hexagonal TiSSe in P6_3mc by DFT-PBE (remark: doubtful) => mean density of states in a window of roughly ±0.2 eV centred on EF 0.227 states/eV per atom
monoclinic ordered InAl0.5Ga0.5MgO4 in Pm, +3% uniaxial strain along [001], other dimensions held by DFT (LDA) => theoretical band gap 1.8 eV
h-BN-type magnesium monoxide by HSE06@PBE => theoretical direct band gap 5.011 eV; vs experiment: MgO (Fm-3m): band gap = 7.7 eV (approximate)
rhombohedral ordered In0.5Al1.5O3 in R3, -2% biaxial strain in the (0001) plane by MACE-MPA-0 (machine-learned potential) => mean atomic volume 9 Å3/atom
tetragonal Ba2SrZr3O9 in P4/mmm by rigid-ion Morse (force field) => lowest Γ-point phonon frequency excluding acoustic modes (imaginary reported as negative) 69.81 cm-1
orthorhombic tungstia in Cmcm by DFT (LDA) => hole effective mass mh* harmonically averaged over directions 1.786 m_e
CaH2O2, sheet, +1.5% biaxial strain in its plane by HSE06@PBE => E_vac − E_CBM 1.0 eV
hexagonal manganous sulfide in P6_3/mmc, at 7.5 GPa by DFT-PBE => mean density of states in a window of roughly ±0.2 eV centred on EF 0.421 states/eV per atom, Fermi-surface average of vF 2.711 10⁵ m/s, highest spin moment of any atom 2.359 μ_B; vs experiment: MnS (α, Fm-3m) at ambient pressure: ordered moment = 5 μB (for Mn, 4.2 K)
tetragonal ordered Mg2Si0.5Ge0.5 in P4/mmm, +1.5% uniaxial strain along [100] by r²SCAN+D3(BJ) => strain energy per atom 1.745 meV per atom, uniaxial tensile stress (negative in compression) 1.745 GPa
aluminium antimonide, -3% uniaxial strain along [111], other dimensions held by HSE06@PBE => theoretical band gap 1.5 eV; vs experiment: unstrained AlSb (sphalerite, F-43m): band gap = 1.58 eV (300 K, indirect)
Ag3Cl2Br in P-6m2 by MS2 (remark: doubtful) => hole effective mass mh* harmonically averaged over directions 1.250 m_e
BP in P-6m2 by GFN1-xTB (tight binding) => K0 76 GPa; vs experiment: BP (F-43m): bulk modulus = 172 GPa